{"formula": "Pt2Mo-type VNi2", "sg": "Immm", "case": "+1.6% biaxial strain in the (010) plane", "xc": "r2SCAN meta-GGA", "unit-cell parameter a [Å]": 2.543, "b-axis length [Å]": 3.454, "c lattice constant [Å]": 7.657, "crystallographic density Dx [g/cc]": 8.314, "mean nearest-neighbour distance [Å]": 2.494, "smallest first-neighbour distance of nickel [Å]": 2.492, "experiment": "VNi2 (Immm): a = 2.559, b = 3.549, c = 7.641 Å (diffraction, on the paper's own axes)"}
{"formula": "CsO2Sb", "sg": "No. 15", "xc": "HSE06 hybrid DFT", "unit-cell parameter a [Å]": 8.177, "b-axis length [Å]": 10.35, "c lattice constant [Å]": 5.568, "crystallographic density Dx [g/cc]": 4.798, "mean nearest-neighbour distance [Å]": 2.218, "angle between the a and c axes of the conventional cell [degrees]": 122.6, "experiment": "a = 8.102, b = 9.772, c = 5.576 Å (single crystal, 293 K, single-crystal X-ray diffraction, on the paper's own axes)"}
{"formula": "HfRuSc4", "sg": "No. 123", "xc": "r2SCAN meta-GGA", "unit-cell parameter a [Å]": 3.235, "c lattice constant [Å]": 12.56, "crystallographic density Dx [g/cc]": 5.801, "mean nearest-neighbour distance [Å]": 2.945}
{"formula": "AgAuSn", "sg": "No. 216", "xc": "r2SCAN meta-GGA", "unit-cell parameter a [Å]": 6.448, "crystallographic density Dx [g/cc]": 10.49, "mean nearest-neighbour distance [Å]": 2.792}
{"formula": "CaGeO3 perovskite", "sg": "No. 62", "case": "under biaxial strain of -0.75% in the (100) plane", "xc": "r2SCAN meta-GGA", "unit-cell parameter a [Å]": 5.314, "b-axis length [Å]": 7.393, "c lattice constant [Å]": 5.222, "crystallographic density Dx [g/cc]": 5.204, "mean nearest-neighbour distance [Å]": 1.975, "smallest first-neighbour distance of calcium [Å]": 2.312, "experiment": "CaGeO3 (orthorhombic GdFeO3-type perovskite, Pnma): a = 5.261, b = 5.27, c = 7.447 Å (single crystal, 300 K, Pbnm setting, single-crystal X-ray diffraction, on the paper's own axes); unstrained CaGeO3 (perovskite, Pnma): density = 5.17 g/cm³"}
{"formula": "Al2Ba3MoO9", "sg": "No. 164", "case": "P = 2 GPa", "xc": "HSE06 hybrid DFT", "unit-cell parameter a [Å]": 5.544, "c lattice constant [Å]": 6.817, "crystallographic density Dx [g/cc]": 6.459, "mean nearest-neighbour distance [Å]": 2.068, "smallest first-neighbour distance of oxygen [Å]": 1.867, "maximum distance from O to its first-shell neighbors [Å]": 2.114}
{"formula": "ordered LaP0.25As0.25Sb0.5", "sg": "No. 10", "xc": "r2SCAN meta-GGA", "unit-cell parameter a [Å]": 7.751, "b-axis length [Å]": 4.475, "c lattice constant [Å]": 7.809, "crystallographic density Dx [g/cc]": 5.880, "mean nearest-neighbour distance [Å]": 3.132, "angle between the a and c axes of the conventional cell [degrees]": 109.3}
{"formula": "Ag2BaS2", "sg": "No. 139", "xc": "r2SCAN meta-GGA", "unit-cell parameter a [Å]": 4.074, "c lattice constant [Å]": 13.68, "crystallographic density Dx [g/cc]": 6.100, "mean nearest-neighbour distance [Å]": 2.811}